Calculated properties

r2SCAN+U gives YFe3(BO3)4 (yttrium iron borate) in P3121 a rigidity modulus of 68.9 GPa, an elastic modulus (E) of 181 GPa, a lateral contraction ratio ν of 0.32, a calculated density of 4.11 g/cc, a bulk modulus −V(∂P/∂V) of 158 GPa and a universal elastic anisotropy index of 0.80.
HSE06 predicts that In8As7P in F-43m has a bandgap calculated with spin–orbit coupling (SOC) of 0.42 eV.
HSE06 gives Na2SrCaF8 in Imm2 a largest magnitude of the magnetisation integrated over one F-centred atomic sphere of 0.28 Bohr magnetons.
r²SCAN gives Sr2Pd2Pt in Immm a Bader partial charge averaged over Sr sites of 1.35 e, a Bader partial charge averaged over Pd sites of -0.79 e and a Bader partial charge averaged over Pt sites of -1.11 e.
r²SCAN gives Mn3PtN antiperovskite an atomic volume of 13 A^3/atom. Experimentally, it has a volume of 12.53 Å³/atom (diffraction).
r²SCAN gives Ca2AuSn2 in C2/m a Ca-3d N(EF) per eV per Ca atom of 0.23, an Au-5d N(EF) per eV per Au atom of 0.076, a Sn-5s N(EF) per eV per Sn atom of 0.018 and a Sn-5p N(EF) per eV per Sn atom of 0.37.
r²SCAN gives LaAg3Au in P21/m (remark: metallic, and in good metals electrons carry most of the heat) a B/G of 4.99, a compressional wave velocity of 3.23 km/s, a transverse wave speed cT of 1.28 km/s, a vm of 1.45 km/s, a Debye temperature θD of 156 K and an amorphous limit of the lattice thermal conductivity of 0.42 W/mK.
r²SCAN gives Nb14WGa in P4/mmm a main component Vzz of the EFG tensor at W of 3.06 ×10²¹ V/m², a W-site field-gradient asymmetry parameter of 0.00, a main component Vzz of the EFG tensor at Ga of -0.29 ×10²¹ V/m², a Ga-site field-gradient asymmetry parameter of 0.00, a magnitude of e²qQ/h at the Ga site of 1.19 MHz and a highest zero-field quadrupole resonance frequency of the Ga nuclei of 0.596 MHz.
r²SCAN predicts that MgInSn in I4mm has a reflectance at 450 nm of 87 %, a reflectance at 550 nm of 88 %, a reflectance at 633 nm of 88 % and a reflectance at 650 nm of 88 %.
HSE06 gives Zn2CoPoO6 in C2/c a calculated E_gap of 0.6 eV.
r2SCAN+U predicts that Cd2MnPaO6 in P-1 has an electron effective mass for density of states calculations of 5.8 m_0, a conduction-band effective DOS at 300 K of 3.5e+20 cm⁻³, a ΔE to next CB (same spin) of 0.37 eV, a hole effective mass of 1.7 m_0, a valence-band density-of-states effective mass of 2.8 m_0 and a Nv at 300 K of 1.2e+20 cm⁻³.
r²SCAN gives Hf2CuAs3 in P-4m2 an arsenic 4p band centre (filled states only, Fermi level at zero) of -3.13 eV.
HSE06 predicts that α-chromium tetrafluoride has a calculated smallest direct band-gap energy Eg,dir of 3.49 eV.
r²SCAN predicts that Ca2GaAl in P4/mmm has an unscreened Drude plasma energy of 6.20 eV, a lowest bare plasma energy over all polarisations of 6.12 eV, a lowest plasmon energy of 12.11 eV, a Q_LSP (−ε′/ε″) at 633 nm of 0.66, a solar absorptivity of the opaque material of 34 % and a light transmittance τv of a 10 nm layer of 35 %.
r²SCAN predicts that Ni9AlGe2 in P4/mmm has a worst-axis resistivity scaling figure of merit ρ0 × λ of 36.4 ×10⁻¹⁶ Ω m² and a degree of transport spin polarisation of 23 %.
r²SCAN predicts that CaY5 in Cm has a number of electrons per f.u. not assigned to any atom of 0.23.
r²SCAN gives HfCu6Zn5 in Cmmm a Re εr at 633 nm wavelength of -7.8 and a dielectric loss factor ε″ at 633 nm wavelength of 29.
r²SCAN predicts that W3Rh3Pt2 in Pmmm has a formation energy per atom of -0.2 eV per atom.
r²SCAN gives Tb3AlC in Pm-3m an optical absorption per unit volume of a small spherical particle in water between 400 and 700 nm of 12 μm²/μm³ and an optical absorption per unit volume of a small spherical particle in water between 700 and 1350 nm of 4.9 μm²/μm³.
r²SCAN gives YSc2RhIn3Ge2 in Amm2 a C11 of 155 GPa, a C12 of 63.6 GPa, a C13 of 64.9 GPa, a C22 of 168 GPa, a C23 of 57.0 GPa and a C33 of 160 GPa.
r2SCAN+U gives MgFeSnF6 in C2 a bulk modulus of 61 GPa.
r²SCAN predicts that Hf2ZrAlN in Cmcm has a main component Vzz of the EFG tensor at Hf of 14.3 ×10²¹ V/m², a Hf-site field-gradient asymmetry parameter of 0.30, a magnitude of e²qQ/h at the Hf site of 1162 MHz, a highest zero-field quadrupole resonance frequency of the Hf nuclei of 247 MHz, a main component Vzz of the EFG tensor at Zr of 13.0 ×10²¹ V/m² and a Zr-site field-gradient asymmetry parameter of 0.29.
HSE06 gives MnAlCl6 in C2 a calculated E_gap of 1.4 eV.
r2SCAN shifted to the HSE06 gap with spin–orbit coupling predicts that CsTl2ZnBr5 in I4/mcm has an ordinary-ray index of refraction at a wavelength of 589 nm of 2.15 and an index of refraction along c at a wavelength of 589 nm of 2.09.